Crystal  Space group  Case  Theory  Remark  Result  experiment
orthorhombic ordered AlP0.75As0.25  Amm2, #38  -  mBJ  -  theoretical energy gap 2.12 eV  -
Ti2WMoS2Se6  Pmm2  -  vdW-DF-cx  -  N(E) within ~0.4 eV of E_F 0.567 states/eV per atom  -
rhombohedral Cu2Ni3Sn2  R-3m, #166  -  DFT-PBEsol  -  incompressibility 136 GPa  -
monoclinic CaLaAgSe3  P21/m, #11  -  DFT (LDA)  -  theoretical energy gap 0.78 eV  -
trigonal LaPtI  P-3m1, #164  biaxially strained by +1.5% in the (0001) plane  HSE06+D3  without LO-TO splitting  highest Γ-point phonon frequency 166 cm-1  -
orthorhombic ordered BaMgSe0.5S1.5  Pmm2, #25  ε_[001] = -1%, uniaxial  PET-OMat-S+D3(BJ) (machine-learned potential)  -  cell volume per atom 25.6 Å³/atom  -
trigonal Mg2Sc2S2Se3  P-3m1, #164  -  r2SCAN+D3(BJ)-ATM  -  theoretical energy gap 1.59 eV  -
monoclinic Na2Pt2P2S7O  Cm, #8  -  DFT-r2SCAN  -  direction-averaged optical dielectric constant 4.698; direction-averaged n(0) 2.167  -
tetragonal Mn2AlGe  I4mm, #107  -  DFT-PBEsol  -  N(E) within ~0.2 eV of E_F 0.630 states/eV per atom; ⟨v_F⟩ 2.030 10⁵ m/s  -
monoclinic SrNb2S6  C2/m, #12  -  DFT-PBEsol  -  incompressibility 39 GPa  -
half-Heusler ScAuPb  -  -  TM  -  E_f -0.47 eV atom⁻¹  -
cubic TiCu3  Pm-3m, #221  -  optB88-vdW  -  N(E) within ~0.2 eV of E_F 1.457 states/eV per atom; ⟨v_F⟩ 2.335 10⁵ m/s; spin polarization around the Fermi energy 32.83 %; arithmetic mean of the Voigt and Reuss shear moduli 24.55 GPa; Hill-averaged Young's modulus 69.11 GPa; stiffness matrix element C11 134.8 GPa  -
orthorhombic MgZn2Al3  Cmmm, #65  with the lattice vectors of MgZn2Ga3  DFT-PBEsol  -  mean nearest-neighbor separation 2.808 Å; average distance from the Al site to its 12 nearest neighbors 2.859 Å  -
rhombohedral KMg2BO3Br2  R32, #155  -  DFT-HSE06  -  E_f -2.43 eV atom⁻¹  -
tetragonal Mn3PtC  P-4m2, #115  -  SevenNet-0 (machine-learned potential)  doubtful  Debye temperature from elastic constants 324.9 K  -
LaYCu4  F-43m  -  DFT-r2SCAN  -  cell volume per atom 17.6 Å³/atom  -
orthorhombic MgZn2SeTe2  Imm2, #44  -  DFT-r2SCAN  -  lowest zone-center optical phonon frequency (negative if imaginary) 57.26 cm-1; mean phonon thermal conductivity κ_ph at a temperature of 300 K 10.95 W/m-K; average lattice thermal conductivity of the isotopically pure crystal at 300 K 11.38 W/m-K  -
monoclinic Sn3Si5GeC3  Cm, #8  biaxially strained by -1.5% in the (001) plane  DFT-PBEsol  -  cell volume per atom 17.7 Å³/atom  -
tetragonal SrHfPt  P4/nmm, #129  -  WC  -  cell volume per atom 26.3 Å³/atom  -
MgZn5O6  P-3m1  -  MACE-MPA-0 (machine-learned potential)  -  stiffness matrix element C44 59.01 GPa; Hill-averaged Poisson ratio 0.326; speed of sound (longitudinal, polycrystalline) 6.611 km/s; polycrystalline transverse sound velocity 3.362 km/s; Debye temperature from elastic constants 519.1 K  -
tetragonal TiNbMoAl  P4mm, #99  sheared by +1.8% between the [001] and [110] axes  SevenNet-0 (machine-learned potential)  -  strain energy 0.731 meV atom⁻¹; shear stress component 0.791 GPa  -
ZrTiO4  C2  -  evGW0@PBEsol  -  theoretical energy gap 4.97 eV  ZrTiO4 (alloy, Pbcn): band gap 3.65 eV (diffuse reflectance at room temperature)
10H-SiC  P3m1, #156  +1% (10-10) biaxial strain, out-of-plane dimension fixed  DFT-r2SCAN  -  strain energy 3.795 meV atom⁻¹; mean in-plane stress (negative in compression) 5.765 GPa  -
rhombohedral Li2HfCl6  R-3, #148  ε_[11-20] = -2%, uniaxial  rVV10  -  cell volume per atom 22.1 Å³/atom  -